First-principles data

| Formula | Space group | System | experimental value | Functional | Remark | Result |
|---|---|---|---|---|---|---|
| LiZnP | F-43m | - | volume = 16.08 Å³/atom (diffraction) | SCAN | - | mean atomic volume 15.3 Å³ per atom |
| Bi2O2Se | I4/mmm | at the r2SCAN geometry | - | G₀W₀@r2SCAN | - | calculated Eg^dir 2.14 eV |
| α-MgH2 | P42/mnm | at the r2SCAN geometry | cohesive energy = 658.3 kJ/mol (298.15 K, atomisation enthalpy at 298 K) | diffusion Monte Carlo | - | crystal cohesive energy 2.35 eV atom⁻¹ |
| NaCl-type LiH | - | at the r2SCAN geometry | volume = 8.45 Å³/atom (diffraction) | AFQMC | in a supercell of 32 atoms, carried to the infinite crystal by the RPA | mean atomic volume 8.1 Å³ per atom |
| skutterudite CoAs3 | Im-3 | - | a = 8.2 Å (skutterudite) | PBE+D3 | - | lattice parameter along the a axis 8.169 Å |
| chalcopyrite-type ZnGeP2 | - | - | a = 5.465, c = 10.771 Å (chalcopyrite, 298 K) | DFT (PBE) | - | lattice parameter along the a axis 5.500 Å; unit-cell edge length c 10.842 Å |
| elpasolite AgCs2SbCl6 | - | - | - | SCAN | - | calculated Eg^dir 2.60 eV |
| CdI2-type CoBr2 | - | - | formation enthalpy = -232.1 kJ/mol (C6, 298 K) | HSE06+D3 | D3 may have made this false | heat of formation -0.95 eV atom⁻¹ |
| orthorhombic GeS | Pnma | - | smallest direct gap = 1.6 eV (single crystal, room-temperature absorption) | B3LYP | - | calculated Eg^dir 2.60 eV |
| CaPtO3 | Cmcm | - | a = 3.126, b = 9.92, c = 7.351 Å (diffraction, on the paper's own axes) | HSEsol | - | lattice parameter along the a axis 3.096 Å; cell parameter along the b axis 9.832 Å; unit-cell edge length c 7.253 Å |
| GaGd4SbS9 | Aea2 | - | volume = 22.16 Å³/atom (293 K, diffraction) | r2SCAN0 | - | mean atomic volume 22.5 Å³ per atom |
| In2La2BaS7 | Pbam | - | - | DFT (PBEsol) | - | heat of formation -1.59 eV atom⁻¹ |